Computed values

FeWS₂Se₂ (space group C2/m, no. 12), in the SnWS₂Se₂ lattice / HSE06 (remark: doubtful) / spin polarization near E$_{F}$ 66.94 %
VCrMnGe (space group F-43m) / WC (remark: doubtful: differences from other cells or methods may come from unequal k-meshes, smearings or other settings) / spin polarization near E$_{F}$ -62.67 % / highest spin magnetic moment among all atomic sites 1.228 μ_B / MCA energy (positive for easy-axis anisotropy) 0.000 meV/atom / MAE per unit volume (positive for easy-axis anisotropy) 0.000 MJ/m³
cesium potassium titanium fluoride (Cs$_{2}$KTiF$_{6}$) (space group No. 225) / GGA-PBEsol / spin polarization near E$_{F}$ 100 % / highest spin magnetic moment among all atomic sites 0.801 μ_B
BaSrFe2O6 (space group P4/mmm), +2.25% shear strain between [001] and [100] / GGA-PBEsol (remark: doubtful) / spin polarization near E$_{F}$ -26.09 %
pyrochlore Lu$_{2}$V$_{2}$O$_{7}$, at a pressure of 6 GPa / GGA-PBEsol / spin polarization near E$_{F}$ 97.45 % / highest spin magnetic moment among all atomic sites 0.993 μ_B [lab value: Lu2V2O7 (Fd-3m) at ambient pressure: ordered moment = 0.95 μB (powder, for V, 5 K, SQUID saturation moment per V)]
intermetallic Hf$_{4}$Mn (space group No. 72), under biaxial strain of +1% in the (001) plane, other dimensions fixed / GGA-PBEsol / spin polarization near E$_{F}$ -6.80 % / ΔE vs. the undeformed cell 3.063 meV/atom / average of the two in-plane principal stresses (tension taken as positive) 2.528 GPa
niobium molybdenum vanadium sulfide (Nb$_{2}$MoVS$_{8}$) (space group No. 25) / HSE06+D3(BJ) (remark: doubtful) / spin polarization near E$_{F}$ -16.44 %
Hf5Mn4Cu (space group P4/mmm), +2.4% uniaxial strain along [110] / GGA-PBEsol / spin polarization near E$_{F}$ -36.25 % / uniaxial stress σ (positive in tension) 3.331 GPa
intermetallic FeSn$_{2}$ (space group No. 70) / r²SCAN+rVV10 / spin polarization near E$_{F}$ -19.76 % / highest spin magnetic moment among all atomic sites 2.634 μ_B [lab value: FeSn2 (tetragonal, I4/mcm): ordered moment = 1.6 μB (for Fe, neutron diffraction)]
CsRbIrCl$_{4}$Br$_{2}$ (space group No. 119), under biaxial strain of +3.6% in the (001) plane, other dimensions fixed / GAM / spin polarization near E$_{F}$ -93.18 % / highest spin magnetic moment among all atomic sites 0.610 μ_B / ΔE vs. the undeformed cell 4.764 meV/atom / average of the two in-plane principal stresses (tension taken as positive) 0.860 GPa
intermetallic Sc$_{4}$ZrFe$_{5}$ (space group No. 123), at a pressure of 4 GPa / MS-PBEl (remark: doubtful) / spin polarization near E$_{F}$ -60.76 %
manganese aluminum telluride (Mn$_{3}$AlTe$_{6}$) (space group No. 6), at a pressure of 3 GPa / GGA-PBEsol (remark: doubtful) / spin polarization near E$_{F}$ -10.08 %
intermetallic Nb$_{2}$CoIrPt$_{8}$ (space group No. 115) / GGA-PBEsol (remark: doubtful) / spin polarization near E$_{F}$ -29.10 %
bismuth nickel fluoride (BiNi$_{2}$F$_{9}$) (space group No. 150) / r²SCAN / spin polarization near E$_{F}$ 67.65 % / highest spin magnetic moment among all atomic sites 1.039 μ_B
manganese chromium iron silicide (Mn$_{3}$Cr$_{5}$Fe$_{3}$Si$_{5}$) (space group No. 160), under biaxial strain of +3% in the (0001) plane, other dimensions fixed / GGA-PBEsol (remark: doubtful) / spin polarization near E$_{F}$ -49.19 % / highest spin magnetic moment among all atomic sites 2.406 μ_B / ΔE vs. the undeformed cell 26.94 meV/atom / average of the two in-plane principal stresses (tension taken as positive) 12.23 GPa
intermetallic Fe$_{4}$PtPd (space group No. 216), ↑↑ spin arrangement / AM05 (remark: doubtful) / spin polarization near E$_{F}$ 0.19 %
iron aluminum germanide (Fe$_{2}$AlGe) (space group No. 42), ↑↓↑↓ spin stacking of (001) planes / r²SCAN (remark: doubtful) / spin polarization near E$_{F}$ -26.90 %
Mn2C (space group I4/mcm) / r²SCAN / spin polarization near E$_{F}$ 16.77 % / highest spin magnetic moment among all atomic sites 2.736 μ_B
titanium vanadium chromium nitride (TiVCr$_{2}$N$_{4}$) (space group No. 6) / r²SCAN / spin polarization near E$_{F}$ 45.81 % / highest spin magnetic moment among all atomic sites 2.799 μ_B
double perovskite Ba$_{2}$NiOsO$_{6}$ / GGA-PBEsol / spin polarization near E$_{F}$ 66.06 %
copper chromium chloride (Cu$_{2}$CrCl$_{6}$) (space group No. 146), at the lattice parameters of Cu$_{2}$MoCl$_{6}$ / r²SCAN+D3(BJ) (remark: doubtful) / spin polarization near E$_{F}$ -78.75 %
cerium gold germanide (CeAuGe) (space group No. 186), -0.8% (11$\bar{2}$0) biaxial strain / r²SCAN / spin polarization near E$_{F}$ 96.33 % / highest spin magnetic moment among all atomic sites 0.757 μ_B [lab value: unstrained CeAuGe (P63mc): ordered moment = 1.1 μB (for Ce, neutron powder diffraction)]
cerium iridium palladium silicide (Ce$_{2}$Ir$_{3}$PdSi$_{4}$) (space group No. 115) / GGA-PBEsol / spin polarization near E$_{F}$ 11.67 % / highest spin magnetic moment among all atomic sites 0.278 μ_B
intermetallic ErLi$_{2}$Au$_{3}$ (space group No. 123) / LDA (remark: not the ground state) / spin polarization near E$_{F}$ -89.75 % / highest spin magnetic moment among all atomic sites 2.389 μ_B